r2SCAN+rVV10 gives Pb₄Sb₆S₁₃ (space group P1, No. 1) (at 0.5 GPa) a hole conductivity effective mass (directional harmonic mean) of 1.635 m0. DFT-HSE06 predicts that AuAgO₂ (space group R-3m, No. 166) (on the lattice of ScAgO2) has a calculated band gap of 0.0 eV. DFT-r2SCAN gives K₂Li₂SrP₂ (space group R-3m, No. 166) a density of 1.946 g/cm³, a mean nearest-neighbour distance of 2.873 Å, a lattice constant a of 4.508 Å, a unit cell dimension c of 35.15 Å and a mean bond length between the K site and its 11 nearest neighbours of 3.767 Å. DFT-r2SCAN gives GaNi₃ (space group R-3m, No. 166) a net spin moment of 0.2 μ_B/atom. Experiment gives GaNi3 (Pm-3m) a saturation moment per atom of 0.029 μB (doped with 0.1 at.% Fe; printed per Fe atom, magnetization). DFT-PBEsol predicts that a two-dimensional (2D) nanosheet of ZrNI has a valence band maximum below the vacuum level of 5.8 eV. DFT-PBEsol gives Ti2CrCoPt2Al2 (space group Pmmm) (-0.75% uniaxial strain along [100]) a density of states N(E) averaged over approximately EF ± 0.2 eV of 0.442 states/eV per atom, a spin polarisation near the Fermi level of 17.72 %, a max. atomic spin moment ms of 0.772 Bohr magnetons, a strain-induced change in total energy of 0.508 meV/atom and a uniaxial normal stress (compression negative) of -1.582 GPa. r2SCAN50 predicts that CaZnSiGeN₄ (space group I-4, No. 82) has a calculated minimum vertical band gap of 6.949 eV. DFT-r2SCAN gives Lu2S3 (space group Pnma) a conduction-band effective mass of 0.43 m0. DFT-r2SCAN predicts that a two-dimensional (2D) nanosheet of NbSe₂Cl₂ (+2% uniaxial strain in its plane, at right angles to a shortest lattice vector, other dimensions held) has a conduction-band effective mass of 1.48 m0. r2SCAN+D3(BJ) predicts that MoF₆ (space group P-31m, No. 162) (at 1 GPa) has a cell volume per atom of 13 Å³ per atom. Experiment gives MoF6 (Pnma) at ambient pressure a volume of 14.16 Å³/atom (diffraction). PET-OMat-S (machine-learned potential) predicts that In₅N₃As₂ (space group R3m, No. 160) has a formation energy from the elements of 0.1 eV/atom. DFT (LDA) gives C₇H₈N₄Te (space group P2₁, No. 4) (remark: doubtful: it includes the strain energy of another functional's geometry) a formation energy from the elements of -0.1 eV/atom. DFT-PBEsol gives Al₅N₃PBi (space group R3m, No. 160) a cell volume per atom of 15 Å³ per atom. DFT-PBEsol gives Cd₂In₃MnS₈ (space group R-3m, No. 166) a cell volume per atom of 22 Å³ per atom. DFT-r2SCAN gives Pb₃CdTe₄ (space group R-3m, No. 166) (+2.4% biaxial strain in the (0001) plane, other dimensions held) a hole conductivity effective mass (directional harmonic mean) of 0.289 m0, a strain-induced change in total energy of 11.18 meV/atom and an avg. in-plane stress (+ = tension) of 2.148 GPa. HISS predicts that TlCu3Se2 (space group C2/m) has a calculated minimum vertical band gap of 1.170 eV. DFT-PBEsol predicts that Al3N2As (space group I-4m2) (-0.75% biaxial strain in the (001) plane) (remark: without LO-TO splitting) has a highest optical phonon frequency at Γ of 602 1/cm. DFT-HSE06 gives Pd2Ge3 (space group P63/mmc) a lowest optical phonon frequency at Γ (imaginary shown as negative) of 34.81 1/cm. DFT-HSE06 gives Cd₂Zn₆SeSTe₆ (space group Cm, No. 8) a lattice constant a of 28.27 Å, a b-axis lattice constant of 4.326 Å, a unit cell dimension c of 7.488 Å, a density of 5.439 g/cm³, a mean nearest-neighbour distance of 2.582 Å and a conventional unit cell angle β of 95.05 °. DD-PBE0 gives GaBr₂I (space group C2/m, No. 12) (at 6 GPa) a calculated minimum vertical band gap of 3.954 eV. DFT-PBEsol gives PtCu₅Co₄ (space group P3m1, No. 156) a net spin moment of 0.6 μ_B/atom. DFT-PBEsol gives Na₂In₂S₃Te (space group C2, No. 5) a mean bond length between the Na site and its 4 nearest neighbours of 2.862 Å. DFT-r2SCAN gives V₁₅Fe (space group Cmmm, No. 65) a cell volume per atom of 13 Å³ per atom. r2SCAN+SOC predicts that LaPdCuLi (space group R3m, No. 160) (+3.6% shear strain between [11-20] and [1-100]) has a density of states N(E) averaged over approximately EF ± 0.2 eV of 0.452 states/eV per atom and a Fermi-surface average of vF of 4.635 10⁵ m/s. PET-OMat-S+D3(BJ) (machine-learned potential) predicts that Ga₄AlPN₆ (space group R3, No. 146) (on the lattice of Ga4AlBN6) has an elastic stiffness constant C11 of 325.6 GPa, an elastic stiffness constant C12 of 136.4 GPa, an elastic stiffness constant C13 of 182.0 GPa, an elastic stiffness constant C33 of 432.9 GPa and an elastic stiffness constant C44 of -111.5 GPa. r2SCAN+rVV10 gives C₁₈H₁₀Cl₂ (space group P-1, No. 2) (at 6 GPa) (remark: doubtful) a conduction-band effective mass of 3.69 m0. PBEsol+SOC predicts that Cd₃PdGa₃Sn₂ (space group P-62m, No. 189) has a calculated band gap of 0.0 eV. mTASK predicts that ScP (space group P-6m2, No. 187) (+3% uniaxial strain along [11-20], other dimensions held) has a density of states N(E) averaged over approximately EF ± 0.2 eV of 0.058 states/eV per atom. r2SCAN+SOC gives MoAu₂ (space group P6/mmm, No. 191) a density of states N(E) averaged over approximately EF ± 0.2 eV of 0.810 states/eV per atom, a max. atomic spin moment ms of 0.797 Bohr magnetons and a largest orbital moment magnitude on any atom of 0.030 Bohr magnetons. PET-MAD-S 1.6 (machine-learned potential) gives rock-salt InP a cell volume per atom of 21 Å³ per atom. When InP (F-43m) is measured, the volume is 25.41 Å³/atom (diffraction). DFT-PBEsol gives TlIF6 (space group R-3m) (on the lattice of CsIF6) a calculated minimum vertical band gap of 3.665 eV. sX-LDA gives Mg₂TaSe₃ (space group P-3m1, No. 164) a density of states N(E) averaged over approximately EF ± 0.2 eV of 0.331 states/eV per atom.